First-principles data

NiPtSi2 in P4mm by RPBE => DOS within ~0.2 eV of E_F 0.270 states/eV per atom, average electron speed at the Fermi level 5.534 10⁵ m/s
Cu2P2Zr in P-3m1 by PBE => DOS within ~0.2 eV of E_F 0.141 states/eV per atom
Ti2MoPtSi4 in Pm, at 4 GPa by r2SCAN => DOS within ~0.2 eV of E_F 0.383 states/eV per atom
PdCoNi2 in F-43m by BLYP => DOS within ~0.2 eV of E_F 1.375 states/eV per atom, average electron speed at the Fermi level 2.175 10⁵ m/s, spin polarisation of the electronic states near the Fermi level -78.20 %, max. atomic spin moment m_s 1.962 μB
1T'-TaTe2 in C2/m, +2% uniaxial deformation along [100], cell otherwise fixed by PBE+D3(BJ) => DOS within ~0.2 eV of E_F 0.358 states/eV per atom, strain energy E_s 2.000 meV/atom, uniaxial stress (tension positive) 1.241 GPa
BiP6 in C2/m by PBEsol => DOS within ~0.2 eV of E_F 0.405 states/eV per atom
NiPt3Si4 in Pm, biaxial ε_∥ = -0.5%, (001) plane by PBE => DOS within ~0.2 eV of E_F 0.294 states/eV per atom, strain energy E_s 0.650 meV/atom, average in-plane normal stress (+ tensile, − compressive) -1.305 GPa
S3Se3Sn2Ti in P3m1, biaxial ε_∥ = -1.6%, (0001) plane by vdW-DF => DOS within ~0.2 eV of E_F 0.086 states/eV per atom, strain energy E_s 5.108 meV/atom, average in-plane normal stress (+ tensile, − compressive) -1.971 GPa
CGe2Si2Sn in Imm2 by r2SCAN => DOS within ~0.2 eV of E_F 0.219 states/eV per atom
B2 AlCo by PBE => DOS within ~0.2 eV of E_F 0.415 states/eV per atom, average electron speed at the Fermi level 3.176 10⁵ m/s
L12 MnPt3 in Pm-3m by PBEsol => DOS within ~0.2 eV of E_F 0.795 states/eV per atom, average electron speed at the Fermi level 3.979 10⁵ m/s, spin polarisation of the electronic states near the Fermi level 28.20 %, max. atomic spin moment m_s 3.683 μB [experiment: ordered moment 3.6 μB (for Mn, 77 K, neutron diffraction with magnetization)]
Ga2STe in P4/mmm, at p = 1 GPa by AM05 => DOS within ~0.2 eV of E_F 0.315 states/eV per atom, average electron speed at the Fermi level 9.483 10⁵ m/s
NbSe2, sheet, +2% uniaxial strain along a shortest lattice vector by rev-vdW-DF2 => DOS within ~0.2 eV of E_F 0.702 states/eV per atom
Fe2Pd in I4/mmm, at the lattice parameters of Fe2Ni by PBEsol => DOS within ~0.2 eV of E_F 1.278 states/eV per atom, average electron speed at the Fermi level 3.228 10⁵ m/s, spin polarisation of the electronic states near the Fermi level -0.20 %, max. atomic spin moment m_s 0.191 μB
CoF6Ti in Fm-3m, biaxial ε_∥ = -1.5%, (001) plane by PBEsol (remark: not the ground state) => DOS within ~0.2 eV of E_F 0.774 states/eV per atom, spin polarisation of the electronic states near the Fermi level -100 %, max. atomic spin moment m_s 2.558 μB, strain energy E_s 4.884 meV/atom, average in-plane normal stress (+ tensile, − compressive) -4.024 GPa
GePd2Pt2Si3 in Pm, biaxial ε_∥ = -2.4%, (001) plane by rev-vdW-DF2 => DOS within ~0.2 eV of E_F 0.302 states/eV per atom
PdRh in P4/mmm, -3.6% uniaxial deformation along [110], cell otherwise fixed by PBE => DOS within ~0.2 eV of E_F 1.845 states/eV per atom, average electron speed at the Fermi level 3.451 10⁵ m/s, strain energy E_s 19.56 meV/atom, uniaxial stress (tension positive) -12.12 GPa
WO2Te in P4/mmm by PBE => DOS within ~0.2 eV of E_F 0.139 states/eV per atom
TaVN2 in Imm2 by PW91 (remark: doubtful) => DOS within ~0.2 eV of E_F 0.092 states/eV per atom
AsGa4P3 in R-3m by PBEsol => DOS within ~0.2 eV of E_F 0.468 states/eV per atom
TaNbS2F4 in P4/mmm, -3% uniaxial strain along [100], other dimensions held by PBE => DOS within ~0.2 eV of E_F 0.409 states/eV per atom
Ag4In2SbSn in Pmm2 by PBEsol => DOS within ~0.2 eV of E_F 0.386 states/eV per atom
InLiSe in P4/mmm by r²SCAN+D3(BJ) => DOS within ~0.2 eV of E_F 0.322 states/eV per atom, average electron speed at the Fermi level 7.228 10⁵ m/s
GaNbTe2 in P-3m1 by optB86b-vdW => DOS within ~0.2 eV of E_F 0.357 states/eV per atom, average electron speed at the Fermi level 3.595 10⁵ m/s
L11 CuPt by PW91 => DOS within ~0.2 eV of E_F 0.416 states/eV per atom, average electron speed at the Fermi level 7.614 10⁵ m/s
AlCuTi in I4mm, at the lattice parameters of NiCuAl by PBE => DOS within ~0.2 eV of E_F 0.663 states/eV per atom, average electron speed at the Fermi level 3.010 10⁵ m/s
AgAuSn3 in C2, [001]–[010] shear strain: +1.2% by PBE+D3(BJ) => DOS within ~0.2 eV of E_F 0.373 states/eV per atom
IrRu3 in Imm2, biaxial ε_∥ = -0.8%, (100) plane by LDA => DOS within ~0.2 eV of E_F 0.767 states/eV per atom, average electron speed at the Fermi level 6.215 10⁵ m/s
Bi2CuLiS6 in R3, +2.4% equibiaxial strain in (0001), other strain components zero by PBE => DOS within ~0.2 eV of E_F 0.875 states/eV per atom, strain energy E_s 9.249 meV/atom, average in-plane normal stress (+ tensile, − compressive) 2.310 GPa
Au3Mg in Pm-3m by r2SCAN => DOS within ~0.2 eV of E_F 0.305 states/eV per atom
AlMo2Ru in Fm-3m, at the lattice parameters of RuCo2Al by LDA => DOS within ~0.2 eV of E_F 0.906 states/eV per atom, average electron speed at the Fermi level 4.553 10⁵ m/s
B2CoFe in P21/m, uniaxially strained by +4.5% along [001] by revPBE => DOS within ~0.2 eV of E_F 0.632 states/eV per atom, spin polarisation of the electronic states near the Fermi level -65.72 %, max. atomic spin moment m_s 1.168 μB